DFT results

GGA-PBE gives wurtzite AlP [No. 186] a volume of 20.9 Å³/atom.

LDA gives triclinic MgTiS₃ (magnesium titanium sulfide) [No. 1] a volume of 18.8 Å³/atom.

As measured, Co (P63/mmc) has a volume of 11.08 Å³/atom (diffraction). GGA-PBE predicts that hcp Co [No. 194] has a volume of 10.9 Å³/atom.

PBE+D3(BJ) predicts that hexagonal ReVS₂Te₂ [No. 187] has a volume of 18.8 Å³/atom.

EAM (force field) predicts that trigonal FePt₅ intermetallic [No. 164] has a volume of 14.3 Å³/atom.

PET-OMAD-S (machine-learned potential) predicts that rhombohedral HfZrC₂ (hafnium zirconium carbide) [No. 166] ((0001) biaxial strain, ε = -1.5%) has a volume of 12.2 Å³/atom.

GGA-PBE predicts that orthorhombic WGeSi [No. 65] ((001) biaxial strain, ε = -2.4%) has a volume of 14.0 Å³/atom.

GGA-PBE predicts that tetragonal VNbC₂ (vanadium niobium carbide) [No. 123] has a volume of 10.3 Å³/atom.

GGA-PBEsol gives monoclinic CrTi₂VC₄ (chromium titanium vanadium carbide) [No. 12] ((100) biaxial strain, ε = -0.8%) a volume of 9.0 Å³/atom.

When unstrained GeO2 (P42/mnm) is measured, the volume is 9.20 Å³/atom (diffraction). revPBE+D3(BJ) predicts that rutile GeO₂ [No. 136] ((100) biaxial strain, ε = +1%) has a volume of 9.6 Å³/atom.

PBE+D3(BJ) predicts that trigonal CdGa₂HfO₆ (cadmium gallium hafnium oxide) [No. 164] has a volume of 11.9 Å³/atom.

As measured, BN (P63/mmc) has a volume of 9.04 Å³/atom (diffraction). vdW-DF-cx predicts that hexagonal BN has a volume of 8.8 Å³/atom.

EAM (force field) gives rhombohedral AgMo₃ intermetallic [No. 166] a volume of 16.4 Å³/atom.

SevenNet-l3i5+D3(BJ) (machine-learned potential) predicts that HfS2 [Pa-3] has a volume of 20.0 Å³/atom.

MACE-MPA-0 (machine-learned potential) predicts that orthorhombic SnWO₅ (tin tungsten oxide) [No. 25] (under 4 GPa) (remark: doubtful) has a volume of 14.2 Å³/atom.

PBE+U gives monoclinic NiMn₃P₄O₁₆ [No. 6] a volume of 11.8 Å³/atom.

PET-OMat-S (machine-learned potential) predicts that monoclinic BiSb (bismuth antimonide) [No. 10] has a volume of 34.6 Å³/atom.

SCAN gives cubic InSn intermetallic [No. 221] a volume of 26.7 Å³/atom.

GGA-PBEsol gives trigonal Pd₅Ru₂Ge₂Si₂ [No. 156] a volume of 14.9 Å³/atom.

In experiments on HfSiO4 (I41/amd), the volume is 10.73 Å³/atom (diffraction). GGA-PBEsol predicts that HfSiO4 [P-421m] has a volume of 10.1 Å³/atom.

Measurements on MoP (P-6m2) find a volume of 14.35 Å³/atom (diffraction). SevenNet-l3i5 (machine-learned potential) gives MoP [P63/mmc] a volume of 14.5 Å³/atom.

GGA-PBE predicts that orthorhombic RbLaAl₂Ge₂ (rubidium lanthanum aluminum germanide) [No. 25] has a volume of 26.6 Å³/atom.

GGA-PBE predicts that rhombohedral Mg₃Zn₂O₅ (magnesium zinc oxide) [No. 166] (under 2 GPa) has a volume of 9.7 Å³/atom.

GGA-PBE gives trigonal RuCuNi intermetallic [No. 156] a volume of 12.4 Å³/atom.